## TiCu (Pnma)
GGA-PBEsol results
remark: without LO-TO splitting
highest zone-center phonon frequency: 282 cm⁻¹

## AuCu3-type lanthanum tristannide
PET-OMAD-S (machine-learned potential) results
shear modulus (Hill average): 16.51 GPa
Young's modulus (Hill average): 45.28 GPa
elastic constant C11: 67.58 GPa
elastic constant C12: 53.94 GPa
elastic constant C44: 29.41 GPa
highest zone-centre vibration of the computed cell: 139.4 cm⁻¹
measured: Young's modulus = 64 GPa (nanoindentation), C11 = 70.5 GPa (295 K, inelastic neutron scattering), C12 = 42 GPa (295 K, inelastic neutron scattering), C44 = 33.5 GPa (295 K, inelastic neutron scattering)

## C2NbSi (P-4m2)
GGA-PBEsol results
remark: without LO-TO splitting
highest zone-center phonon frequency: 692 cm⁻¹

## cubic zirconium carbide
GGA-PBEsol results
density of states within about 0.2 eV of the Fermi level: 0.153 states/eV per atom
mean Fermi velocity: 5.633 10⁵ m/s
Drude plasma energy (mean over directions): 3.211 eV
resistivity times mean free path, ρλ (mean over directions): 30.50 10⁻¹⁶ Ω m²

## LiRhIn2 (Fm-3m)
PET-OMAD-S (machine-learned potential) results
remark: without LO-TO splitting
highest zone-center phonon frequency: 335 cm⁻¹

## Al2GaN3 (I4/mmm), -2.25% biaxial strain in (100), no Poisson relaxation
DFT-LDA results
energy relative to the unstrained cell: 19.44 meV/atom
mean in-plane stress, positive in tension: -17.15 GPa

## NiRu2Ga3 (P-3m1)
GGA-PBE results
remark: doubtful: it includes the strain energy of another functional's geometry
energy of mixing from RuGa and NiGa in the Pm-3m structure: -41.51 meV/atom

## osarsite (AsOsS) (P21/c)
GGA-PBEsol results
bulk modulus: 191 GPa

## tetragonal zirconia, +1% equibiaxial strain in (001)
GW (G0W0 from PBE) results
calculated band gap: 5.31 eV
measured: unstrained ZrO2 (tetragonal, P42/nmc): band gap = 5.8 eV

## rhombohedral barium titanate (R3m)
GW (G0W0 from PBE) results
calculated smallest direct gap: 4.063 eV
measured: BaTiO3 (tetragonal, P4mm): smallest direct gap = 3.05 eV (single crystal, 298 K, from k^2 extrapolation, optical absorption edge)

## IrLi (P-6m2)
GGA-PBEsol results
remark: without LO-TO splitting
highest zone-center phonon frequency: 453 cm⁻¹

## CN2Ta2W (P3m1)
GGA-PBEsol results
elastic constant C33: 874.6 GPa
elastic constant C44: 264.3 GPa
Drude plasma energy (mean over directions): 1.588 eV
Drude plasma energy (in the basal plane): 1.781 eV
Drude plasma energy (along c): 1.103 eV
resistivity times mean free path, ρλ (mean over directions): 64.45 10⁻¹⁶ Ω m²